Simulation summary

TaV6Sn2Ge4 [P6/mmm, hexagonal]; DFT (r2SCAN); cell volume per atom 15.9 A^3/atom
CoSeO3·H2O [P-1]; r2SCAN+U; cell volume per atom 13.0 A^3/atom
Rb2HgSe2 [Ibam, orthorhombic]; DFT (r2SCAN); cell volume per atom 35.9 A^3/atom
RhPb3 [I-42m, tetragonal]; DFT-LDA; cell volume per atom 23.1 A^3/atom
Li2PtSe2 [C2/m, monoclinic]; r2SCAN+rVV10; cell volume per atom 18.4 A^3/atom
β-AgI [P63mc, hexagonal]; r2SCAN+rVV10; cell volume per atom 34.6 A^3/atom [expt.: volume 34.03 Å³/atom (diffraction)]
RaNi2P4 [Immm, orthorhombic]; DFT (r2SCAN); cell volume per atom 18.0 A^3/atom
Cs2FeF4 [I4/mmm, tetragonal]; r2SCAN+U; cell volume per atom 19.4 A^3/atom
Mg2NiH4 [P213, cubic]; r2SCAN+rVV10; cell volume per atom 9.5 A^3/atom [expt.: Mg2NiH4 (C2/m): volume 9.81 Å³/atom (diffraction)]
double perovskite Ba2YBiO6 [Fm-3m]; r2SCAN+rVV10; cell volume per atom 15.8 A^3/atom [expt.: volume 15.73 Å³/atom (diffraction)]
NaInTe2 [I-4m2, tetragonal]; HSEsol; cell volume per atom 32.9 A^3/atom [expt.: NaInTe2 (I4/mcm): volume 31.53 Å³/atom (diffraction)]
Co5Mo7N12 [R-3, rhombohedral]; DFT (r2SCAN); cell volume per atom 9.7 A^3/atom
Ba2TmNbO6 [Fm-3m]; DFT (PBE); cell volume per atom 15.1 A^3/atom
cadmium dolomite (MgCd(CO3)2); r2SCANh; cell volume per atom 10.2 A^3/atom [expt.: volume 10.30 Å³/atom (diffraction)]
Ba2CaF6 [I4/mmm, tetragonal]; r2SCAN0; cell volume per atom 17.4 A^3/atom
CuFeCl4 [C2221, orthorhombic]; r2SCAN+U+rVV10; cell volume per atom 21.2 A^3/atom
HfTiNi6 [P-6m2]; DFT (r2SCAN); cell volume per atom 12.0 A^3/atom
CsCaP [P4/nmm, tetragonal]; r2SCAN+rVV10; cell volume per atom 34.1 A^3/atom
RbNaCdO2 [Pnma, orthorhombic]; DFT (r2SCAN); cell volume per atom 17.0 A^3/atom
DyMn6Ge6 [P6/mmm, hexagonal]; DFT (r2SCAN); cell volume per atom 14.5 A^3/atom [expt.: volume 14.73 Å³/atom (diffraction)]
Mg3Ti4Nb2N9 [I41/a, tetragonal]; DFT (r2SCAN); cell volume per atom 9.9 A^3/atom
LiCoS2 [P-3m1, trigonal]; DFT (PBE); cell volume per atom 14.3 A^3/atom
LiTaWO6 [Cmm2, orthorhombic]; DFT (r2SCAN); cell volume per atom 11.5 A^3/atom
Ga2Al4O9 [C2/m, monoclinic]; DFT (r2SCAN); cell volume per atom 9.7 A^3/atom
cubic Na3PS4; r2SCAN+rVV10; cell volume per atom 20.7 A^3/atom [expt.: Na3PS4 (P-421c): volume 21.44 Å³/atom (300 K, diffraction)]
tetragonal BaWO4; DFT (PBE); cell volume per atom 17.4 A^3/atom
Hg3CrSe2F6 [P-3m1, trigonal]; r2SCAN+rVV10; cell volume per atom 18.4 A^3/atom
K2ZnO2 [Ibam, orthorhombic]; hybrid DFT (HSE06); cell volume per atom 16.9 A^3/atom
Sm4O4Se3 [Amm2]; DFT (PBE); cell volume per atom 19.5 A^3/atom [expt.: volume 19.02 Å³/atom (293 K, diffraction)]
SrMg2CrN4 [I-42m, tetragonal]; DFT (r2SCAN); cell volume per atom 12.9 A^3/atom
ZrVIr6 [P4/mmm]; DFT (PBE); cell volume per atom 14.9 A^3/atom
CaSnN2 [R-3m]; DFT (r2SCAN); cell volume per atom 13.1 A^3/atom